{"compound": "CdSr₂O₃", "space_group": "C2/c", "method": "r²SCAN", "bulk modulus B [GPa]": 71}
{"compound": "La₂SbH₃", "space_group": "P3̄m1", "method": "r²SCAN", "bulk modulus B [GPa]": 64}
{"compound": "InPdSc₂", "space_group": "P4/mmm", "method": "r²SCAN", "bulk modulus B [GPa]": 90}
{"compound": "LaNbN2", "space_group": "Pnma", "method": "r²SCAN", "bulk modulus B [GPa]": 196}
{"compound": "Ti6Al7", "space_group": "R-3m", "method": "r²SCAN", "bulk modulus B [GPa]": 115}
{"compound": "ordered Mg₀.₂₅Hg₀.₅Cd₀.₂₅S", "space_group": "I4̄2m", "method": "r2SCAN+rVV10", "bulk modulus B [GPa]": 62}
{"compound": "Rh₃Ni₃MgP₄", "space_group": "P6̄m2", "method": "GGA-PBEsol", "bulk modulus B [GPa]": 212}
{"compound": "Mo₁₆Y₁₅LuO₄₈", "space_group": "Cm", "method": "r2SCAN+U", "bulk modulus B [GPa]": 186}
{"compound": "Sc6Sn2O", "space_group": "P-3m1", "method": "r2SCAN+rVV10", "bulk modulus B [GPa]": 87}
{"compound": "NbNpO₄", "space_group": "C2/c", "method": "r²SCAN", "bulk modulus B [GPa]": 127}
{"compound": "ordered Mg₀.₂₅Hg₀.₂₅Zn₀.₅S", "space_group": "I4̄2m", "method": "r2SCAN+rVV10", "bulk modulus B [GPa]": 70}
{"compound": "BeZn₃O₄", "space_group": "I4̄2m", "method": "r²SCAN", "bulk modulus B [GPa]": 166}
{"compound": "Ca5Ga2As6", "space_group": "Pbam", "method": "r2SCAN+rVV10", "bulk modulus B [GPa]": 56}
{"compound": "SnMn₆CrN₂", "space_group": "P4/mmm", "method": "r²SCAN", "bulk modulus B [GPa]": 105}
{"compound": "chrome carbide (Cr₃C₂)", "space_group": "Cmcm", "method": "r2SCAN+rVV10", "bulk modulus B [GPa]": 243, "expt.": "Cr3C2 (Pnma): bulk modulus = 292 GPa (powder, synchrotron XRD in a diamond anvil cell to 44.5 GPa)"}
{"compound": "Mg2Mn3O8", "space_group": "P63mc", "method": "r2SCAN+U", "bulk modulus B [GPa]": 158}